Calculated properties

Fe (Fm3̄m, cubic)
functional: GGA-PBEsol
remark: doubtful
elastic constant C44: 277.7 GPa
ν_VRH: 0.246
longitudinal wave velocity of the polycrystalline aggregate: 7.868 km s⁻¹
vt (polycrystal): 4.567 km s⁻¹
Debye temperature ΘD from the average sound velocity: 703.5 K
measured: Fe (Im-3m): longitudinal speed of sound 5920 m/s (acoustic wave velocities), transverse speed of sound 3.2 km/s (isotropic average); Fe (α): Poisson's ratio 0.29 (298 K, isotropic solid); Fe (α, Im-3m): Debye temperature 470 K (bulk)

IrAgCuAl (F-43m), on the lattice of IrPdCuAl
functional: SOGGA11
remark: without LO-TO splitting
highest optical phonon frequency at Γ: 287 cm^-1

manganese gallium germanide (MnGaGe) (P4/nmm, tetragonal), +1.5% shear strain between [110] and [001]
functional: r²SCAN
⟨dNN⟩: 2.523 Å
minimum first-shell distance around Mn: 2.597 Å
maximum first-shell bond length around manganese: 2.839 Å

potassium gallium hydride (KGaH₄) (F4̄3m, cubic)
functional: AFQMC
cohesive energy: 2.421 eV atom⁻¹

Tl2ZnGeS4 (I-42m)
functional: GW (G₀W₀@HSE06)
calculated direct band gap: 1.789 eV

magnesium zinc selenide (Mg₄ZnSe₅) (I4̄m2, tetragonal)
functional: PET-OMat-S (machine-learned potential)
minimum optical phonon frequency ω_min at the Γ point (imaginary modes negative): 46.31 cm^-1
κl,avg (300 K): 11.91 W m-1 K-1
κL (⊥ c, 300 K): 13.66 W m-1 K-1
average κL at room temperature (isotopically pure): 12.56 W m-1 K-1

sodium lithium phosphide (Na₂LiP) (P6₃/mmc, hexagonal)
functional: PET-MAD-S 1.6+D3(BJ) (machine-learned potential)
VRH shear modulus G: 25.49 GPa
E_VRH: 60.54 GPa
elastic constant C11: 75.86 GPa
elastic constant C12: 17.76 GPa
elastic constant C13: 9.85 GPa
elastic constant C33: 65.72 GPa

zirconium tantalum niobium nitride (ZrTaNb₂N₄) (Pmm2, orthorhombic)
functional: r²SCAN
length of lattice vector a: 3.013 Å
b lattice parameter: 5.566 Å
cell parameter along the c axis: 5.222 Å
density: 9.746 g/cm3
⟨dNN⟩: 2.212 Å

rubidium zinc antimonide (RbZnSb) (P6̄m2, hexagonal)
functional: PET-MAD-S 1.6 (machine-learned potential)
elastic constant C44: 11.93 GPa
ν_VRH: 0.211
longitudinal wave velocity of the polycrystalline aggregate: 3.417 km s⁻¹
vt (polycrystal): 2.067 km s⁻¹
Debye temperature ΘD from the average sound velocity: 211.2 K

zirconium sulfide (ZrS₂) (Cmc2₁, orthorhombic)
functional: rVV10
volume: 23 Å^3/atom

copper nitride (Cu₃N) (Pm3̄m, cubic), -1.5% uniaxial strain along [111]
functional: AM05
remark: without LO-TO splitting
highest optical phonon frequency at Γ: 674 cm^-1
measured: Cu3N (cubic anti-ReO3, Pm-3m): highest zone-centre phonon 629.1 cm⁻¹ (film, FTIR reflectivity and transmissivity)

Fe2Al3Ga (C2), -1% biaxial strain in the (001) plane
functional: CHGNet 0.3.0 (machine-learned potential)
volume: 13 Å^3/atom

Cs2CaMnBr6 (P-3m1)
functional: r²SCAN
electron effective mass: 1.75 mₑ

IK₂NaO (P4/mmm, tetragonal)
functional: r²SCAN
volume: 27 Å^3/atom

Ti-Pt-Cu-Zn compound TiPtCuZn (I4̄m2, tetragonal)
functional: HSE
remark: doubtful: it includes the strain energy of another functional's geometry
E_form: -0.6 eV atom⁻¹

zircon LuO₄V, +2.4% biaxial strain in the (001) plane
functional: r2SCAN+rVV10
calculated direct band gap: 3.348 eV
measured: unstrained LuO4V (I41/amd): band gap 3.76 eV (optical absorption)

Mg-Sc-Cu compound MgSc₃Cu₂ (P4/mmm, tetragonal), on the lattice of MgSc3Ru2
functional: GGA-PBEsol
N(E) within ~0.2 eV of EF: 0.734 states/eV per atom
free-carrier plasma energy averaged over all directions: 3.909 eV
basal-plane Drude plasma energy ħω_p: 4.197 eV
c-axis Drude plasma frequency: 3.258 eV
ρ0λ averaged over transport directions: 13.55 10⁻¹⁶ Ω m²
basal-plane ρλ: 12.21 10⁻¹⁶ Ω m²

SrCaSn3O8 (Cm)
functional: GGA-PBEsol
K0: 111 GPa

CdSeTe₅Zn₅ (Cm, monoclinic)
functional: Stillinger-Weber (force field)
K0: 55 GPa

iridium aluminum boride (Ir₆Al₂B) (Fm3̄m, cubic)
functional: HSEsol+SOC
N(E) within ~0.2 eV of EF: 0.389 states/eV per atom

gallium aluminum antimonide (GaAl₆Sb₇) (I4̄m2, tetragonal)
functional: mTASK
reciprocal of the direction-averaged inverse hole effective mass: 0.215 mₑ

Ba₄BiOP (I4mm, tetragonal), +0.75% shear strain between [100] and [001]
functional: GGA-PBEsol
calculated band-gap energy: 0.5 eV

SScSeTl (P6̄m2, hexagonal)
functional: r²SCAN
density: 6.078 g/cm3
⟨dNN⟩: 2.798 Å
length of lattice vector a: 3.864 Å
cell parameter along the c axis: 15.23 Å
mean Sc-site bond distance (CN = 6): 2.666 Å

indium gallium phosphide (InGa₅P₆) (R3, rhombohedral)
functional: GGA-PBEsol
calculated direct band gap: 1.172 eV

cubic SiV₃, -0.8% uniaxial strain along [111]
functional: AM05
N(E) within ~0.2 eV of EF: 1.532 states/eV per atom
E_strain: 0.326 meV atom⁻¹
σ (uniaxial, tension positive): -1.229 GPa

C₂LiLuO₆ (R3̄, rhombohedral), +2.4% uniaxial strain along [0001], other dimensions held
functional: HSE
calculated band-gap energy: 6.6 eV

strontium aluminum vanadium oxide (Sr₂AlVO₆) (Fm3̄m, cubic)
functional: SCAN0
calculated band-gap energy: 3.7 eV

W-V compound W₃V (P4/mmm, tetragonal)
functional: HSE
Fermi-surface average of vF: 8.357 10⁵ m/s

Hf₂Se₄TaTe₂ (C2/m, monoclinic)
functional: HISS
remark: doubtful
N(E) within ~0.2 eV of EF: 0.230 states/eV per atom

BrTeY (Pmmn, orthorhombic)
functional: evGW0@PBEsol
calculated band-gap energy: 2.5 eV

Co-Sn compound Co₈Sn (I4/mmm, tetragonal)
functional: PBEsol+SOC
N(E) within ~0.2 eV of EF: 1.081 states/eV per atom
max. atomic spin moment ms: 1.487 Bohr magnetons
maximum magnitude of the site-projected orbital moment: 0.077 Bohr magnetons

rubidium potassium calcium arsenide (RbKCa₂As₂) (P4mm, tetragonal), on the lattice of RbKCa2P2
functional: r²SCAN
calculated band-gap energy: 2.0 eV